compound & symmetry & case & method & remark & result & observed \\
\hline
In2Si2O7 & Fd-3m & - & HSE06 & - & calculated direct band gap 4.22 eV & - \\
BSeCl & P63mc & - & r2SCAN+rVV10 & - & calculated direct band gap 3.77 eV; calculated band gap including spin-orbit coupling 2.71 eV & - \\
Gd2 H3 O3 Y1 & Imm2 & - & HSE06 & - & calculated direct band gap 4.76 eV; calculated band gap including spin-orbit coupling 4.70 eV & - \\
Al1 B2 Co1 O6 & R32 & without spin polarization & r2SCAN & - & calculated direct band gap 1.85 eV & - \\
Na4CdP2 & C2 & - & HSE06 & - & calculated direct band gap 1.21 eV & - \\
NaAsP2S6 & P1 & - & r2SCANh & - & calculated direct band gap 3.04 eV; mass density 2.40 g/cm3; signed distance to the hull of all other phases (positive above) 28 meV/atom & - \\
Lu6 O12 W1 & R$\bar{3}$ & - & HSE06 & - & calculated direct band gap 4.59 eV; calculated band gap including spin-orbit coupling 4.40 eV; mass density 9.68 g/cm3; signed distance to the hull of all other phases (positive above) -8 meV/atom & - \\
F5 I1 Sr1 & Cm & - & PBE0 & - & calculated direct band gap 5.78 eV; calculated band gap including spin-orbit coupling 5.41 eV; mass density 4.76 g/cm3; signed distance to the hull of all other phases (positive above) 60 meV/atom & - \\
trifluorosulfonium tetrafluoroborate ((SF$_3$)(BF$_4$)) & I23 & - & HSE06 & - & calculated direct band gap 7.88 eV & - \\
gallium mononitride (GaN) & P3m1 & - & HSE06 & - & calculated direct band gap 2.11 eV; mass density 6.02 g/cm3; signed distance to the hull of all other phases (positive above) 172 meV/atom & GaN (wurtzite, P63mc): band gap 3.4 eV (at Γ), density 6.1 g/cm³ (300 K) \\
moly disulfide (MoS$_2$) & P6$_3$/mmc & - & HSE06+D3 & - & calculated direct band gap 2.31 eV; mass density 5.29 g/cm3; signed distance to the hull of all other phases (positive above) 8 meV/atom & density 5 g/cm³ (C7 type, single crystal, X-ray density) \\
Na12Li4Al4GeTe12 & I23 & - & HSE06 & - & calculated direct band gap 2.45 eV; mass density 3.49 g/cm3; signed distance to the hull of all other phases (positive above) 75 meV/atom & - \\
samarium orthoniobate (SmNbO$_4$) & C2/c & - & HSE06 & 4f levels left out & calculated direct band gap 5.35 eV; calculated band gap including spin-orbit coupling 5.24 eV & band gap 4.95 eV (monoclinic fergusonite, powder, UV-vis diffuse reflectance) \\
Cu1 Hf1 Te3 Tl1 & Pnma & - & HSE06 & - & calculated direct band gap 0.69 eV & - \\
Ge1 O6 Tc2 & P$\bar{3}$1m & - & HSE06 & - & calculated direct band gap 2.93 eV; calculated band gap including spin-orbit coupling 2.87 eV & - \\
Ga1 In3 Se4 & P3m1 & - & HSE06 & - & calculated direct band gap 1.26 eV & - \\